DFT results

Crystal	Space group	System	Functional	Remark	Highest phonon wavenumber at q = 0 (without LO–TO splitting) [1/cm]	observed
wurtzite AlAs	P6₃mc, No. 186	-	PBEsol	without LO-TO splitting	357	AlAs (zinc blende, F-43m): highest zone-centre phonon = 363 cm⁻¹ (Raman)
Zn2STe	P3m1	at 0.5 GPa	PBE	without LO-TO splitting	284	-
SnZn₅	R32, No. 155	-	PET-OMAD-S (machine-learned potential)	without LO-TO splitting	191	-
CuAgCl₂	P3m1, No. 156	-	GFN1-xTB (tight binding)	without LO-TO splitting	261	-
TiZrSe₄	-	isolated sheet, in-plane εxx = εyy = -1.6%	GFN1-xTB (tight binding)	without LO-TO splitting	252	-
hcp Ag	P6₃/mmc, No. 194	-	EAM (force field)	without LO-TO splitting	166	-
W₂NbTaSe₈	P-6m2, No. 187	-	GFN1-xTB (tight binding)	without LO-TO splitting	298	-
SnGeBi₂Sb₂S₈	P2, No. 3	-	MACE-MPA-0 (machine-learned potential)	without LO-TO splitting	285	-
Bi₂ScLaO₆	R3, No. 146	-	PBE	without LO-TO splitting	558	-
InLiS₂	P3m1, No. 156	-	PET-MAD-S 1.6 (machine-learned potential)	without LO-TO splitting	409	InLiS2 (Pna21): highest zone-centre phonon = 400 cm⁻¹ (at room temperature, by infrared reflectivity, on a single crystal)
LiNO₃	R-3c, No. 167	-	PBEsol	without LO-TO splitting	1410	highest zone-centre phonon = 1385 cm⁻¹ (single crystal, polarized Raman spectroscopy)
InBiP₂	Cm, No. 8	-	PET-OMat-S (machine-learned potential)	without LO-TO splitting	288	-
Ga5AsSb4	R3m	-	PET-MAD-S 1.6 (machine-learned potential)	without LO-TO splitting	256	-
RuAsP	Pmn2₁, No. 31	-2.25% uniaxial strain parallel to [001]	PBE	without LO-TO splitting	452	-
Al₂BN₃	-	isolated sheet, in-plane εxx = εyy = -1%	PBEsol	without LO-TO splitting	1202	-
NiCoFeMn	P4mm, No. 99	-	PBEsol	without LO-TO splitting	293	-
La₄N₂O₃	Pnnm, No. 58	-	PBE	without LO-TO splitting	564	-
Ge₃P₄	P6₃/m, No. 176	-	PBE	without LO-TO splitting	387	-
Nb₃Ta₂N₅	P-6m2, No. 187	-	r2SCAN	without LO-TO splitting	628	-
MnZn₅Se₂Te₄	Cm, No. 8	-	MACE-MPA-0 (machine-learned potential)	without LO-TO splitting	208	-
Al₃Co	Pm-3m, No. 221	+3% [111] uniaxial strain, lateral dimensions fixed	r2SCAN	without LO-TO splitting	423	-
AlInPAs	Pmm2, No. 25	at 2 gigapascals	PBE	without LO-TO splitting	402	-
B3Al2Sb5	Imm2	-	SevenNet-0 (machine-learned potential)	without LO-TO splitting	525	-
Zn2Hg6SeSTe6	R3m	-	PET-OMat-S (machine-learned potential)	without LO-TO splitting	243	-
Ir₂Si	P6₃/mmc, No. 194	at 20 gigapascals	MACE-MPA-0 (machine-learned potential)	without LO-TO splitting	378	-
clinocervantite (SbO₂)	-	-	PBE+D4	without LO-TO splitting	695	-
Sn₃Ge₄Si₃	Cm, No. 8	-	MACE-MPA-0 (machine-learned potential)	without LO-TO splitting	358	-
1T-PtSe2	P-3m1	-2% biaxial strain in the (0001) plane	PBE+D3(BJ)	without LO-TO splitting	221	-
MgZnO2	P-4m2	+3.6% shear strain between [110] and [001]	rigid-ion Morse (force field)	without LO-TO splitting	667	-
AgCrS2	R3m	+1% biaxial strain in the (0001) plane	PBEsol	without LO-TO splitting	376	-
AlInPt	F-43m, No. 216	ε_biax = +2.4% in the (001) plane	LDA	without LO-TO splitting	246	-
La3CoBr3	Pm-3m	-	PET-OMat-S (machine-learned potential)	without LO-TO splitting	168	-